DFT results

strontium calcium copper oxide (SrCaCu₄O₆) (space group P2₁/m) by SevenNet-l3i5 (machine-learned potential) → isotropic shear modulus μ (Hill approximation) 22.17 GPa, polycrystalline Young's modulus (Hill) 58.23 GPa, νH 0.313, isotropic aggregate VP 4.146 km/s, polycrystalline transverse sound velocity 2.162 km/s, elastic-constant Debye temperature TD 299.2 K
intermetallic PtPdNiGa (space group Pmmm) by HSE12s → net magnetic moment μ 0.24 μB per atom
Ga₂STe₂ (space group Imm2), (100) biaxial strain, ε = +0.75% by DFT (r2SCAN) → directionally averaged hole effective mass (harmonic mean) 0.444 m0, E_strain 0.573 meV/atom, half-trace of the in-plane stress tensor (compression negative) 0.525 GPa
Cs₂FH₅Sn (space group I4mm), with the lattice vectors of Rb₂SnH₅F by DFT (PBEsol) → onset of the high-absorption region (α ≥ 10/μm) 4.347 eV, reflectance at 589 nm 11.45 %, index of refraction at 589 nm 2.023, optical extinction coefficient at a wavelength of 589 nm 0.000, index of refraction at 193 nm 2.011, optical extinction coefficient at a wavelength of 193 nm 1.237
AsGaS₄ (space group I-4) by HISS+SOC → mean atomic volume 24.1 Å³/atom
cesium palladium hydride (Cs₂PdH₆) (space group Fm-3m), with the lattice vectors of Rb₂PdH₆ by DFT (LDA) → isotropic shear modulus μ (Hill approximation) 3.64 GPa, polycrystalline Young's modulus (Hill) 10.52 GPa, elastic stiffness c11 35.66 GPa, elastic stiffness c12 28.96 GPa, elastic stiffness c44 3.86 GPa
CuCr2S4 (space group I41/amd) by SevenNet-0 (machine-learned potential) → mean atomic volume 17.1 Å³/atom; vs experiment: CuCr2S4 (Fd-3m): volume = 16.88 Å³/atom (diffraction)
O₂Si (space group Ia-3d), (111) biaxial strain, ε = +0.75% by non-SCC DFTB (tight binding) → E_strain 0.830 meV/atom, half-trace of the in-plane stress tensor (compression negative) 1.081 GPa
GeRhS (space group P2₁/c), with the lattice vectors of RhSnS by DFT (r2SCAN) → average distance from each atom to its closest neighbor 2.450 Å, mean distance between the germanium site and the 4 closest atoms 2.582 Å
barium calcium ruthenium sulfide (Ba₂CaRuS₆) (space group I4/m) by DFT (PBEsol) → formation energy from the elements -1.24 eV per atom
Co₃GeNi₂Si₄ (space group Amm2) by DFT (r2SCAN) → formation energy from the elements -0.19 eV per atom
Pb₃SSeTe (space group C2/m), (100) biaxial strain, ε = +2.4% by hybrid DFT (HSE06) → me* 0.16 m0
ScZr5 (space group Cm), at 2 GPa by DFT (LDA) → D(E) averaged from about 0.2 eV below to about 0.2 eV above EF 0.801 states/eV per atom
EuGaPb (space group P63/mmc) by DFT (r2SCAN) (remark: doubtful: it includes the strain energy of another functional's geometry) → formation energy from the elements -0.60 eV per atom
CrSi (space group P213), -3% uniaxial strain along [110] by MACE-MPA-0 (machine-learned potential) → mean atomic volume 12.4 Å³/atom; vs experiment: unstrained CrSi (P213): volume = 12.33 Å³/atom (diffraction)
lutetium iron silicide (LuFeSi) (space group P-62m) by hybrid DFT (HSE06) (remark: doubtful: the cell isn't fully relaxed) → net magnetic moment μ 0.96 μB per atom
magnesium lead tin selenide (MgPb₃Sn₂Se₆) (space group P3m1) by PET-OMat-S (machine-learned potential) → formation energy from the elements -0.62 eV per atom
tin lead oxide (Sn₃PbO₈) (space group Pm) by SCAN+rVV10 → calculated direct band gap 1.007 eV
AlAsIn₂P₂ (space group P3m1), (0001) biaxial strain, ε = +1.6% by DFT (PBEsol) → calculated direct band gap 0.515 eV
yttrium manganese sulfide (Y₂MnS₄) (space group Fd-3m) by DFT (PBEsol) → a 10.93 Å, calculated density 3.676 g cm⁻³, average distance from each atom to its closest neighbor 2.492 Å, distance from sulfur to the closest atom in its first coordination shell 2.405 Å, distance from S to its farthest first-shell neighbor 2.709 Å; vs experiment: Y2MnS4 (orthorhombic, Cmcm): density = 3.94 g/cm³
Ba2BiTaO6 (space group R-3) by GW (G0W0 from PBEsol) → calculated Eg 3.55 eV; vs experiment: Ba2BiTaO6 (R-3): band gap = 3.2 eV (film, 40 nm, optical absorption)
CsCl-type CoSi (space group Pm-3m), -0.5% uniaxial strain along [111] by DFT (r2SCAN) → mean atomic volume 10.6 Å³/atom
lithium zinc indium selenide (LiZnInSe₃) (space group Cm) by hybrid DFT (HSE06) → calculated Eg 2.33 eV
niobium cobalt germanide (NbCo₂Ge) (space group Fm-3m) by MACE-MPA-0 (machine-learned potential) → elastic stiffness c11 216.4 GPa, elastic stiffness c12 238.5 GPa, elastic stiffness c44 69.58 GPa
C₄H₇BrINS₂ (space group Cc) by DFT (r2SCAN) → mean atomic volume 14.8 Å³/atom; vs experiment: volume = 14.56 Å³/atom (293 K, diffraction)
intermetallic FeCoPdNi (space group P2/m), (001) biaxial strain, ε = -0.5% by DFT (PBEsol) → distance from Ni to its farthest first-shell neighbor 2.598 Å, strain perpendicular to the (001) plane 0.291 %
intermetallic Ca₂Ir₂Al (space group Immm) by RPA@r2SCAN → formation energy from the elements -0.58 eV per atom
lutetium bismuth oxide (LuBiO₃) (space group R3c) by hybrid DFT (HSE06) → formation energy from the elements -2.36 eV per atom
strontium magnesium iron oxide (Sr₃MgFe₂O₉) (space group P-3m1), with the lattice vectors of Ba₃MgFe₂O₉ by PBEsol+DMFT → largest long-lived d-shell local moment in the paramagnetic state 2.949 Bohr magnetons, maximum instantaneous local moment of a d shell 3.207 Bohr magnetons
CSe2 (space group Pbcn) by rev-vdW-DF2 → mean atomic volume 29.1 Å³/atom
MgCu2-type Ni₂Np by HISS → D(E) averaged from about 0.2 eV below to about 0.2 eV above EF 0.177 states/eV per atom, spin polarization near the Fermi level -16.30 %, maximum site-projected spin moment 3.761 Bohr magnetons
Ne (space group Im-3m), (001) biaxial strain, ε = +2% by DFT (LDA) → mean atomic volume 14.0 Å³/atom